Calculated properties

crystal  symmetry  case  experimental value  method  result
ordered Ga0.2Al0.8P0.8Sb0.2  R3m  -  -  GGA-PBEsol  density of states within about 0.2 eV of the Fermi level 0.046 states/eV per atom; shear modulus (Hill average) 39.28 GPa; Young's modulus (Hill average) 100.5 GPa; elastic constant C11 132.5 GPa; elastic constant C12 48.97 GPa; elastic constant C13 42.06 GPa
Ag2CdGeS4  I-4  +1.5% biaxial strain in the (001) plane  unstrained Ag2CdGeS4 (Pna21): band gap = 2.32 eV (UV/vis/NIR diffuse reflectance)  r2SCAN meta-GGA  calculated band gap 1.3 eV
RhRbSe2  R3m  -  -  r2SCAN meta-GGA  lowest optical phonon at the zone centre (negative if imaginary) 74.22 cm⁻¹; mean lattice thermal conductivity at 300 K 5.383 W/(m K); lattice thermal conductivity across the c axis at 300 K 6.855 W/(m K); lattice thermal conductivity along the c axis at 300 K 2.441 W/(m K); mean lattice thermal conductivity at 300 K with a single isotope of each element 5.480 W/(m K)
Al2BP2As  I-4m2  under biaxial strain of -2.4% in the (001) plane  -  r2SCAN meta-GGA  energy relative to the unstrained cell 11.99 meV/atom; mean in-plane stress, positive in tension -4.555 GPa
HgSbAs  P3m1  -  -  r2SCAN meta-GGA  calculated band gap 0.0 eV
ordered CsAgCdTe1.5Se0.5  C2  -  -  GGA-PBEsol  volume 31 Å³ per atom
Ta2WTiC4  Amm2  -  -  PET-OMat-S (machine-learned potential)  formation energy -0.2 eV per atom
NiSi2  I4/mcm  -  NiSi2 (Fm-3m): resistivity = 50 μΩ cm  GGA-PBEsol  resistivity from phonons at 300 K (in the basal plane) 12.28 μΩ cm; resistivity from phonons at 300 K (along c) 18.19 μΩ cm; electron-phonon coupling constant λ 0.315; electrons' mean free path at 300 K 10.32 nm